Calculated properties

Within DFT (PBEsol), monoclinic TaNb2N3 [Cm, monoclinic] (-0.8% (001) biaxial strain) is found to have an average DOS within approximately ±0.2 eV of the Fermi level of 0.089 states/eV per atom, a strain energy of 3.302 meV per atom and a mean in-plane normal stress in the tension-positive convention of -6.023 GPa. Within DFT-LDA, cubic SrRuO3 [Pm-3m] (remark: not the ground state; doubtful) is found to have a net spin moment of 0.04 Bohr magnetons per atom. In the lab, SrRuO3 (orthorhombic perovskite, Pnma) shows a saturation moment per atom of 0.32 μB (single crystal, magnetization). Within SevenNet-0 (machine-learned potential), triclinic AlCu [P-1, triclinic] is found to have a formation energy from the elements of -0.23 eV/atom. Experimentally, AlCu (η2, C2/m) has a formation enthalpy of -39.9 kJ/mol. Within HSE06@PBE, t-hafnium oxide (-2% (001) biaxial strain) is found to have a calculated Eg (direct) of 6.587 eV. In experiments on unstrained HfO2 (phase not stated), the smallest direct gap is 5.9 eV. A nanosheet of tantalum ditelluride was studied in DFT (PBEsol), where its average DOS within approximately ±0.2 eV of the Fermi level equals 0.986 states/eV per atom and its in-plane ⟨Y2D⟩ equals 63.73 N/m. rhombohedral Zn2HfSnO6 [R3, rhombohedral] (at 8 gigapascals) was studied in DFT (PBEsol), where its cell parameter a equals 5.217 Å, its c lattice constant equals 13.92 Å, its D_calc equals 7.956 g/cm^3, its ⟨dNN⟩ equals 1.980 Å, its shortest Zn–X distance (X in the first shell) equals 1.965 Å and its longest center-to-vertex distance in the Zn coordination polyhedron equals 1.975 Å. hexagonal Ti2Al3C4 [P6_3/mmc, hexagonal] (-0.5% (11-20) biaxial strain) was studied in PET-MAD-S 1.6 (machine-learned potential), where its average volume per atom equals 10.7 Å^3/atom. A nanosheet of SnNBr was studied in DFT (PBE), where its cell parameter a equals 3.607 Å, its lattice parameter b equals 4.195 Å, its ⟨dNN⟩ equals 2.358 Å and its thickness d from the bottommost to the topmost atom equals 5.990 Å. Within PET-OMAD-S (machine-learned potential), HgZn3S2Te2 [P3m1] (-1% biaxial strain in the (0001) plane) is found to have a strain energy of 1.445 meV per atom and a mean in-plane normal stress in the tension-positive convention of -0.947 GPa. wurtzite CdS [P63mc] (-1.5% biaxial strain in the (0001) plane) was studied in PET-OMat-S (machine-learned potential), where its average volume per atom equals 25.7 Å^3/atom. When unstrained CdS (P63mc) is measured, the volume is 25.12 Å³/atom (diffraction). Within DFT (PBE), NiCr2Se4 [Fd-3m] (+1.5% uniaxial strain along [001], other dimensions held) (remark: doubtful) is found to have a ⟨dNN⟩ of 2.398 Å, a shortest Ni–X distance (X in the first shell) of 2.346 Å and a longest center-to-vertex distance in the Ni coordination polyhedron of 2.346 Å. Pb5S3Te2 [I-4m2] was studied in HSE06 hybrid DFT, where its calculated bandgap equals 1.08 eV. zinc selenide (+3% biaxial (001) strain at constant perpendicular cell length) was studied in DFT (PBEsol), where its strain energy equals 14.74 meV per atom and its mean in-plane normal stress in the tension-positive convention equals 3.709 GPa. wurtzite gallium phosphide [P6_3mc, hexagonal] (+1% (10-10) biaxial strain) was studied in CHGNet 0.3.0 (machine-learned potential) (remark: without LO-TO splitting), where its top zone-centre optical mode equals 231 cm-1. Measurements on unstrained GaP (F-43m) find a highest zone-centre phonon of 364.2 cm⁻¹ (far-infrared ellipsometry). Within DFT-LDA, VHfCN [R3m] is found to have a calculated bandgap of 0.00 eV. Within DFT (PBE), a nanosheet of cadmium chloride (remark: without LO-TO splitting) is found to have a top zone-centre optical mode of 222 cm-1. A nanosheet of Bi2Sb2Te3Se3 (ε_biax = +1.6% in plane) was studied in r²SCAN+D3(BJ), where its ionisation energy equals 5.59 eV. BaAl2SnO6 [R32] was studied in WC (remark: doubtful: the gap is so narrow that the bands may be inverted), where its hole effective mass (harmonic mean over directions) equals 0.972 m₀. MoCu [P4/mmm] was studied in DFT (PBEsol), where its D_calc equals 9.927 g/cm^3, its ⟨dNN⟩ equals 2.562 Å, its cell parameter a equals 2.562 Å, its c lattice constant equals 4.063 Å and its average distance from the Cu site to its 14 nearest neighbors equals 2.805 Å. orthorhombic ordered Sn0.625Ge0.375O [Imm2, orthorhombic] (+2.25% (001) biaxial strain) was studied in rVV10, where its average volume per atom equals 17.8 Å^3/atom. rhombohedral Si2C3 [R3m, rhombohedral] was studied in SCAN, where its average DOS within approximately ±0.2 eV of the Fermi level equals 0.092 states/eV per atom. Within PET-MAD-S 1.6 (machine-learned potential), trigonal In2GaAlN4 [P3m1, trigonal] (-0.5% (0001) biaxial strain) is found to have a strain energy of 0.679 meV per atom and a mean in-plane normal stress in the tension-positive convention of -1.664 GPa. Within DFT (PBE), CsGaBrF2 [Imm2] is found to have an average volume per atom of 30.4 Å^3/atom. Within WC, rhombohedral Ag2Nb2O3Se3 [R3, rhombohedral] (at the lattice parameters of Na2Nb2O3Se3) is found to have an average DOS within approximately ±0.2 eV of the Fermi level of 0.585 states/eV per atom. Within PET-OMat-S (machine-learned potential), tetragonal LiBeAs [P4/nmm, tetragonal] (uniaxial strain ∥ [100]: -2%) is found to have an average volume per atom of 14.2 Å^3/atom. In the lab, unstrained LiBeAs (P4/nmm) shows a volume of 14.57 Å³/atom (diffraction). Within LAK, orthorhombic FeZn3C4 [Immm, orthorhombic] is found to have an average DOS within approximately ±0.2 eV of the Fermi level of 0.319 states/eV per atom. Within SevenNet-0 (machine-learned potential), trigonal Cr2MnP3 [P-3m1, trigonal] (remark: doubtful: it relaxed to a cell whose proportions differ from the given one's by over 8%) is found to have a lowest optical phonon frequency at Γ (imaginary shown as negative) of 82.05 cm-1. Within AM05, orthorhombic Al2B2N3Sb [Pmm2, orthorhombic] is found to have an average DOS within approximately ±0.2 eV of the Fermi level of 0.125 states/eV per atom. indium antimonide (uniaxial strain ∥ [111]: -1.6%) was studied in DFT (PBEsol), where its strain energy equals 1.725 meV per atom and its uniaxial stress σ (positive in tension) equals -1.034 GPa. B1 aluminum nitride (-2% (001) biaxial strain) was studied in PET-MAD-S 1.6+D3(BJ) (machine-learned potential), where its average volume per atom equals 7.9 Å^3/atom. When unstrained AlN (P63mc) is measured, the volume is 10.43 Å³/atom (diffraction). rhombohedral InBP2 [R3m, rhombohedral] was studied in DFT (PBE), where its D_calc equals 4.204 g/cm^3, its ⟨dNN⟩ equals 2.136 Å, its cell parameter a equals 3.683 Å, its c lattice constant equals 18.93 Å and its d_avg (P site to first-shell neighbours) equals 2.143 Å. Within r2SCAN meta-GGA, monoclinic ordered Ga0.25Al0.75N [Pm, monoclinic] (Pm-ordered, unlike-pair fraction 38%) is found to have a formation energy from the elements of -1.44 eV/atom.